At the PBEsol+SOC level, CaRu2S2O4 (C2) shows a near-Fermi-level density of states (DOS, window half-width ≈ 0.4 eV) of 0.700 states/eV per atom and a max. atomic spin moment ms of 0.000 Bohr magnetons.

At the PET-OMat-S (machine-learned potential) level, Ga2AlBP4 (R3m) ((11-20)-plane biaxial strain: -1.5%) shows an atomic volume of 18 Å³ per atom.

At the DFT-r2SCAN level, FrLi3S2 (P-3m1) shows a density ρ of 2.531 g/cm3, a mean distance to the closest neighbouring atom of 2.509 angstrom, a lattice parameter a of 5.961 angstrom, a c lattice constant of 6.566 angstrom and a mean Li-site bond distance (CN = 2) of 2.228 angstrom.

At the DFT-PBEsol level, AgSbF6 (R-3) (at a pressure of 3 GPa) shows an atomic volume of 14 Å³ per atom. In the lab, AgSbF6 (Ia-3) at ambient pressure shows a volume of 14.93 Å³/atom (diffraction).